Crystal  Symmetry  Case  Functional  Remark  Result  measured
Sr2LaTaO6  R-3  -  r2SCAN-L  -  electron band mass 0.75 m_e  -
CaSnTe2  P4/mmm  -  HISS  -  calculated minimum direct band gap 0.587 eV; harmonic average of the effective mass of holes over crystal directions 0.051 m_e  -
RbK2LaBr6  R3, #146  (0001)-plane biaxial strain: +1%, cell clamped out of plane  PBEsol  -  strain energy per atom 0.790 meV atom⁻¹; average in-plane stress (tensile positive) 0.305 GPa  -
Hf2SnS3Se3  P3m1, #156  -  rVV10  -  mean atomic volume 25 Å³ per atom  -
Ba3Sc2ZrS5O4  P1  -  LDA  doubtful: it includes the strain energy of another functional's geometry  mixing energy relative to Ba3Sc2ZrO9 and Ba3Sc2ZrS9 in the P-3m1 structure -92.76 meV atom⁻¹  -
cubic perovskite CsMgCl3  -  -  r2SCAN  -  density 3.362 g cm⁻³; mean nearest-neighbour distance 2.744 Å; lattice constant a 5.068 Å; average Mg-site bond length (6 nearest neighbors) 2.534 Å  CsMgCl3 (hexagonal, CsNiCl3 type, P63/mmc): density 3.07 g/cm³ (single crystal, directly measured density)
Ra2ZnTeO6  Fm-3m, #225  -  M11-L  -  calculated minimum direct band gap 1.296 eV  -
Tl4As3Bi  Amm2, #38  -  PBEsol  -  calculated E_g 0.0 eV  -
HfZrTiS6  P3m1, #156  -0.75% [11-20] uniaxial strain  HISS  -  calculated minimum direct band gap 1.647 eV  -
CoNiB2  Amm2, #38  P = 12 GPa  BEEF-vdW  -  mean atomic volume 8 Å³ per atom  -
anatase HfO2  I41/amd  +2% uniaxial strain along [001], other dimensions held  PBE0  -  calculated minimum direct band gap 7.140 eV  unstrained HfO2 (monoclinic, P21/c): smallest direct gap 5.61 eV (powder, 300 K, diffuse reflectance)
HfTiIn  P4/nmm  on the lattice of HfZrIn  HSE06  -  calculated E_g 0.0 eV  -